Task: estimate the PBE result for Au2 Ba3 Cu2 in Immm.
Answer: formation energy -0.43 eV per atom

Q: What does PBE give for ordered Ba$_{0.5}$Ca$_{0.5}$Rh$_{2}$ in F$\bar{4}$3m?
A: The formation energy is -0.21 eV per atom.

Task: estimate the r²SCAN+rVV10 result for Te6 Th1 Zr1 in Pm.
Answer: formation energy -0.95 eV per atom

Task: estimate the PBE result for C11b TaNi$_{2}$.
Answer: formation energy -0.34 eV per atom

Task: estimate the PBEsol result for Na2CaCl4 in Pbam.
Answer: formation energy -2.11 eV per atom

Task: estimate the r²SCAN+rVV10 result for Ba2 Cl1 P1 in R$\bar{3}$m.
Answer: formation energy -2.00 eV per atom

Q: What does PBE give for Ir3 La1 Mg2 in P6/mmm?
A: The formation energy is -0.35 eV per atom.

Task: estimate the r2SCAN result for Cu2 Li2 Lu2 P3 in P$\bar{3}$m1.
Answer: formation energy -1.05 eV per atom

Q: What does r2SCAN give for Al4 Co2 Ni3 in Cmmm?
A: The formation energy is -0.55 eV per atom.

Task: estimate the r2SCAN result for B1 Ge3 Nb5 in P6$_{3}$/mcm.
Answer: formation energy -0.63 eV per atom

Measurements on MoN (phase not stated) find a formation enthalpy of -70 kJ/mol.
Q: What does r2SCAN give for δ3-MoN?
A: The formation energy is -0.51 eV per atom.

Task: estimate the r2SCAN result for cubic BaSnO3 in Pm-3m.
Answer: formation energy -2.46 eV per atom

Task: estimate the r2SCAN result for Cs3 Gd1 O5 Rb4 in P1.
Answer: formation energy -1.61 eV per atom

Task: estimate the r2SCAN result for NaVO$_{3}$·H$_{2}$O in P2$_{1}$.
Answer: formation energy -1.93 eV per atom

Task: estimate the r²SCAN+rVV10 result for La4Lu in I4/m.
Answer: formation energy 0.04 eV per atom

Q: What does r²SCAN+U give for Al1 Co1 La2 O6 in R$\bar{3}$?
A: The formation energy is -3.13 eV per atom.

Q: What does r²SCAN+rVV10 give for Hg4SiO4 in I41/a?
A: The formation energy is -1.14 eV per atom.

Q: What does r2SCAN give for Cu1 Pt1 S2 Sb1 in Cmc2$_{1}$?
A: The formation energy is -0.46 eV per atom.

Q: What does PBE give for ordered Rb$_{0.5}$K$_{0.5}$SiH$_{3}$ in R$\bar{3}$m?
A: The formation energy is -0.12 eV per atom.

Q: What does r2SCAN give for Ti2Pb2O in P-3m1?
A: The formation energy is -0.99 eV per atom.

Q: What does r2SCAN give for Sr6IrPt2 in P-62m?
A: The formation energy is -0.51 eV per atom.

Measurements on Mg(OH)2 (P-3m1) find a formation enthalpy of -924.54 kJ/mol, or -1.9164 eV/atom (298.15 K).
Q: What does r²SCAN+rVV10 give for Mg(OH)2 in R-3m?
A: The formation energy is -1.89 eV per atom.

Task: estimate the r²SCAN+rVV10 result for La2Ti2Ge2H3 in I4/mmm.
Answer: formation energy -0.83 eV per atom

Task: estimate the r²SCAN+rVV10 result for Ba3BiBO3 in P63/mmc.
Answer: formation energy -2.53 eV per atom

Task: estimate the r2SCAN result for Bi4 Cu3 Mg4 in P$\bar{4}$m2.
Answer: formation energy -0.16 eV per atom

Q: What does r²SCAN+rVV10 give for Ca1 Cu1 N1 in P4$_{2}$/mmc?
A: The formation energy is -0.69 eV per atom.

Q: What does r²SCAN+rVV10 give for Br3 Cs1 Pd1 in P2$_{1}$/c?
A: The formation energy is -1.06 eV per atom.

Q: What does r2SCAN give for Cl2 S2 Zn3 in Pm?
A: The formation energy is -1.10 eV per atom.

In the lab, HfAl (Cmcm) shows a formation enthalpy of -79.79 kJ/mol (direct synthesis calorimetry).
Q: What does r2SCAN give for CrB-type HfAl?
A: The formation energy is -0.45 eV per atom.

Q: What does r2SCAN give for Cs2Cd3Te4 in Ibam?
A: The formation energy is -0.89 eV per atom.

Measurements on As2O3 (phase not stated) find a formation enthalpy of -157 kcal/mol (298 K).
Q: What does r2SCAN give for As2O3 in Cc?
A: The formation energy is -1.24 eV per atom.

Task: estimate the r2SCAN result for Li3BaInO4 in P42/m.
Answer: formation energy -2.12 eV per atom